Calculated properties

Task: estimate the DFT-r2SCAN result for Cu<sub>21</sub>Ag<sub>19</sub> (#1).
Answer: ρ 9.80 g/cm3, decomposition energy (negative if stable) 120 meV atom⁻¹, cohesive energy (E<sub>coh</sub>) 3.29 eV per atom and D(E<sub>F</sub>) 0.26 per eV per atom

Task: estimate the DFT-HSE06 result for NaLaMgWO6 (C2/m).
Answer: net spin moment 0.0 μB per atom

Q: What does r2SCAN+rVV10 give for CsCuSe4 (P212121)?
A: The mean atomic volume is 29 Å³ per atom.

Q: What does DFT-r2SCAN give for ScZr<sub>5</sub>N<sub>6</sub> (#12)?
A: The elongation ratio of the Wulff shape is 1, the Wulff shape flatness is 1.001, the weighted surface energy of the Wulff shape is 1.58 J m⁻², the E<sub>form</sub> (5 nm NP) is -1.826 eV per atom and the Wulff shape sphericity Ψ is 0.81.

Task: estimate the r2SCAN+rVV10 result for Zr<sub>3</sub>TlS (#63) (face: (0 1 0)).
Answer: surface energy γ of the (010) face with its energetically favored termination 1.55 J m⁻²

Q: What does DFT-r2SCAN give for Nb<sub>2</sub>Ge (#140)?
A: The E<sub>f</sub> is -0.4 eV per atom.

Q: What does r2SCAN+U give for RbFeF3 (Cmmm)?
A: The shear modulus μ is 22 GPa and the elastic modulus (E) is 61 GPa.

Task: estimate the DFT-HSE06 result for wurtzite-derived Mg<sub>2</sub>SbN<sub>3</sub>.
Answer: theoretical band gap E<sub>g</sub> 2.8 eV

Task: estimate the DFT-r2SCAN result for the (001) surface plane of ScWSi (#62).
Answer: work function φ 3.8 eV

Task: estimate the DFT-r2SCAN result for the (104) surface plane of CaYPt<sub>4</sub>Si<sub>4</sub> (#99).
Answer: surface formation energy 1.4 J m⁻²

Task: estimate the DFT-r2SCAN result for Sr<sub>2</sub>AgZn (#38).
Answer: mean atomic volume 32 Å³ per atom

Q: What does DFT-r2SCAN give for BaZnO2 (Cmcm)?
A: The theoretical band gap E<sub>g</sub> is 2.8 eV.

Q: What does DFT-HSE06 give for Ba<sub>2</sub>Ga<sub>6</sub>O<sub>11</sub> (#58)?
A: The mean atomic volume is 14 Å³ per atom.

Q: What does DFT-r2SCAN give for Th<sub>3</sub>Ni<sub>4</sub>Ge<sub>4</sub> (#71)?
A: The mean atomic volume is 19 Å³ per atom.

Q: What does DFT-HSE06 give for ZnNiSi2O6 (C2/c) (remark: the magnetic order is undecided)?
A: The net spin moment is 0.0 μB per atom.

Experiment gives Al4SiC4 (P63mc) a band gap of 2.4 eV (hexagonal, single crystal, UV-Vis-NIR transmittance).
Task: estimate the DD-RSH-CAM result for Al<sub>4</sub>SiC<sub>4</sub> (#186).
Answer: theoretical band gap E<sub>g</sub> 2.1 eV

Task: estimate the DFT-r2SCAN result for the (11-20) surface of Ba6PtTi5O18 (P3m1).
Answer: surface formation energy 1.1 J m⁻²

Task: estimate the DFT-r2SCAN result for He<sub>i</sub> in Ni<sub>13</sub>Pd<sub>2</sub> (#2).
Answer: binding energy for single-He insertion -3.13 eV, relaxation volume Ω<sub>rel</sub> of an interstitial helium atom 8.2 Å3 and change in total cell magnetisation on addition of one helium atom -0.02 μ_B

Q: What does optB86b-vdW give for InGaS3 (Cmc21)?
A: The ρ is 4.14 g/cm3 and the decomposition energy (negative if stable) is -8 meV atom⁻¹.

Q: What does HSE06 (on a learned potential's structures, which DFT didn't relax again where its forces were small, with any size correction from that potential's own relaxations, and in HSE06's lattice) give for SrFe<sub>2</sub>(P<sub>2</sub>O<sub>7</sub>)<sub>2</sub> (#2)?
A: The HSE06 migration barrier of interstitial H along the lowest-energy path is 0.578 eV.

Q: What does r2SCANh give for Sr<sub>16</sub>Ge<sub>15</sub>SiO<sub>48</sub> (#225)?
A: The net spin moment is 0.0 μB per atom.

Task: estimate the r2SCAN+rVV10 result for Zr3N2 (Immm).
Answer: mean atomic volume 15 Å³ per atom

Q: What does DFT-r2SCAN give for TlF<sub>3</sub> (#71)?
A: The net spin moment is 0.0 μB per atom.

Measurements on Ag2In2GeSe6 (Cc) find an optical gap of 1.59 eV (single crystal, 200 K) and a band gap of 1.62 eV (100 K, optical absorption edge).
Task: estimate the DFT-HSE06 result for Ag<sub>2</sub>In<sub>2</sub>GeSe<sub>6</sub> (#9).
Answer: theoretical min. direct gap 1.48 eV, bandgap calculated with spin–orbit coupling (SOC) 1.47 eV, ρ 5.48 g/cm3 and decomposition energy (negative if stable) 14 meV atom⁻¹